{"compound": "Mo3P", "space_group": "I-42m", "system": "-1.6% uniaxial strain along [100]", "measured": "unstrained Mo3P (I-42m): volume = 14.46 Å³/atom (173 K, diffraction)", "method": "MACE-MPA-0 (machine-learned potential)", "volume [Å³/atom]": 14.2}